Simulation summary

crystal & space group & case & theory & result & lab value \\
\hline
orthorhombic MoRu2IrO8 & #44 & under an applied pressure of 10 GPa & DFT-PBEsol & average volume per atom 10.2 Å³ per atom & - \\
rhombohedral gallium phosphide & #166 & under an applied pressure of 12 GPa & DFT (LDA) & m_e* 0.26 mₑ & GaP (zincblende, F-43m) at ambient pressure: electron mass 0.35 m_e \\
B2 LaAg & - & - & PET-MAD-S 1.6 (machine-learned potential) & B_0 51 GPa & bulk modulus 48.9 GPa (270 K, from measured elastic constants) \\
trigonal Mn3S2Te & #156 & cell parameters taken from Cd3S2Te & DFT-r2SCAN & highest spin magnetic moment among all atomic sites 4.520 μ_B & - \\